Computed values

When VCsAs$_2$O$_8$ (C2/m, No. 12) is calculated with PBE+U, the V/N is 18 Å3/atom.
When ordered PbGe$_{0.25}$Sn$_{0.75}$ (P2, No. 3) (-1% uniaxial strain along [001]) is calculated with r²SCAN, the mean density of states in a window of roughly ±0.2 eV centred on E$_F$ is 0.152 states/eV per atom, the energy relative to the unstrained structure is 0.433 meV atom⁻¹ and the longitudinal stress in uniaxial tension (+) or compression (−) is -0.316 GPa.
We ran GW (G0W0 from PBE) on cubic perovskite AlLaO$_3$ (+1.2% biaxial strain in the (111) plane) and found that its calculated energy gap is 4.7 eV. In the lab, unstrained AlLaO3 (amorphous) shows a band gap of 5.6 eV.
We ran r²SCAN on IrTiBr$_6$ (C2/c, No. 15) (remark: doubtful: it includes the strain energy of another functional's geometry) and found that its total-energy difference E − E(ordered C2) is -10.05 meV atom⁻¹.
When HfZrSe4 (R-3m) (+1.5% biaxial strain in the (0001) plane) is calculated with PBEsol, the length of lattice vector a is 5.022 Å, the lattice parameter c is 17.72 Å, the theoretical density is 7.538 g/cm³, the mean nearest-neighbour (NN) spacing is 2.652 Å, the shortest Hf–neighbor distance in the first coordination shell is 2.631 Å and the distance from Hf to its farthest first-shell neighbor is 2.913 Å.
We ran LDA on AlFeCo$_2$ (Cmmm, No. 65) and found that its mean density of states in a window of roughly ±0.4 eV centred on E$_F$ is 0.516 states/eV per atom, its electron spin polarization in an energy window around E$_F$ is -9.71 % and its max. atomic spin moment m$_s$ is 2.848 μB. In the lab, CoFe0.5Al0.5 (Pm-3m) shows an ordered moment of 2.68 μB (film, 10 nm, for Fe, 300 K, XMCD sum rules).
We ran r²SCAN on ordered Sn$_{0.5}$Ge$_{0.5}$N (I$\bar{4}$2d, No. 122) (at 8 GPa) and found that its V/N is 14 Å3/atom.
We ran SCAN on face-centered cubic W and found that its V/N is 16 Å3/atom. Experiment gives W (Im-3m) a volume of 15.85 Å³/atom (298 K, diffraction).
We ran PET-OMAD-S+D3(BJ) (machine-learned potential) on In$_2$Cu$_2$S$_3$Se (C2, No. 5) (+0.5% uniaxial strain along [010]) (remark: without LO-TO splitting) and found that its highest Γ-point phonon frequency is 324 cm⁻¹.
When a 2D sheet of BiSb$_5$Te$_9$ is calculated with PBE, the electron effective mass m* is 0.10 m₀.
We ran PBE on a sheet of Pt3CuSe4 and found that its mean nearest-neighbour (NN) spacing is 2.469 Å, its separation of the outermost nuclei along the surface normal is 1.550 Å, its length of lattice vector a is 6.714 Å and its ⟨d⟩ from the Cu site to its 4 NNs is 2.479 Å.
When ferroelectric NaNO$_2$ (-3.6% biaxial strain in the (100) plane) is calculated with PBE+D4, the V/N is 13 Å3/atom. Experiment gives unstrained NaNO2 (Imm2) a volume of 13.92 Å³/atom (diffraction).